[PBEsol] Al4 Co1 Nb2 [Cm], AFM stacking of FM (110) layers: cell volume per atom = 15.1 A^3/atom
[r²SCAN+D3(BJ)] Ga4 O12 Sc1 Y3 [Pm]: cell volume per atom = 10.7 A^3/atom
[MEAM (force field)] Co1 Fe1 Ni6 [Cmcm], biaxial ε∥ = +1%, (010) plane: cell volume per atom = 11.2 A^3/atom
[HSE06+D3] C16H24F4CuN2 [C2]: cell volume per atom = 8.8 A^3/atom
[EAM (force field)] Ta3 W13 [Amm2], [010] axis strained uniaxially by +1%: cell volume per atom = 16.2 A^3/atom
[PBEsol] Cu3 Nb1 [Fm-3m]: cell volume per atom = 13.0 A^3/atom
[PBEsol] Ga7 N2 P5 [I-4m2], [001] axis strained uniaxially by +0.75%: cell volume per atom = 17.3 A^3/atom
[PET-MAD-S 1.6 (machine-learned potential)] vacancy-ordered double perovskite Cs2HfBr6 [Fm-3m]: cell volume per atom = 36.1 A^3/atom
[LDA] Ba2 Cu1 Pt1 [P21/m]: cell volume per atom = 27.9 A^3/atom
[TPSS] cubic double perovskite Ba2BiTaO6: cell volume per atom = 16.1 A^3/atom
[LDA] Hg1 Mg2 O3 [P2/m]: cell volume per atom = 10.9 A^3/atom
[r²SCAN] As2 Nb2 P1 [Cm]: cell volume per atom = 18.4 A^3/atom
[PBEsol] MgNbCo4Ga2 [P4/mmm]: cell volume per atom = 12.4 A^3/atom
[rigid-ion Morse (force field)] Mg1 O3 Zn2 [P-3m1]: cell volume per atom = 9.2 A^3/atom
[PET-MAD-S 1.6 (machine-learned potential)] HfTi7O16 [P1], +1% uniaxial strain along [001]: cell volume per atom = 11.0 A^3/atom
[r²SCAN] Ga4 Zr3 [Immm]: cell volume per atom = 18.6 A^3/atom
[r²SCAN+D3(BJ)] CHCl3 [P63], at a pressure of 3 GPa: cell volume per atom = 16.9 A^3/atom
[r²SCAN] rutile NiF2: cell volume per atom = 11.0 A^3/atom; vs experiment: volume = 11.11 Å³/atom (diffraction)
[PBEsol] Nb1 Pt6 V1 [P4/mmm]: cell volume per atom = 15.0 A^3/atom
[PBEsol] C1 N4 Y5 [I4/m]: cell volume per atom = 14.6 A^3/atom
[WC] Al1 Co1 Cr1 [I4mm]: cell volume per atom = 11.5 A^3/atom
[LDA] As1 Ca3 Cd2 P3 [Cm]: cell volume per atom = 21.4 A^3/atom
[PET-OMAD-S (machine-learned potential)] Al4 Mo3 W2 [P-3m1]: cell volume per atom = 15.1 A^3/atom
[HSE06] La2Y3LuO9 [P3m1]: cell volume per atom = 14.3 A^3/atom
[r²SCAN] Ni1 Si3 Ti1 [Cmmm]: cell volume per atom = 14.1 A^3/atom
[LDA] Hg1 N2 [C2/m], at a pressure of 2 GPa: cell volume per atom = 16.4 A^3/atom
[MACE-MPA-0 (machine-learned potential)] Bi2 Na1 O6 Ta1 [R3], R3 ordering, 46% unlike pairs: cell volume per atom = 15.1 A^3/atom
[r²SCAN] Nb1 Pd3 Zn2 [P4/mmm]: cell volume per atom = 14.7 A^3/atom
[PBEsol] I3 Sc1 [P63/m]: cell volume per atom = 40.5 A^3/atom
[rev-vdW-DF2] F6 N1 Ni1 O2 [Cmmm]: cell volume per atom = 11.7 A^3/atom
[r²SCAN] CsIn3 [I-4m2], -1% uniaxial strain along [001]: cell volume per atom = 35.7 A^3/atom; vs experiment: unstrained CsIn3 (I-4m2): volume = 34.77 Å³/atom (diffraction)
[SevenNet-l3i5 (machine-learned potential)] Co1 Cu2 Sc1 [P4/mmm]: cell volume per atom = 13.6 A^3/atom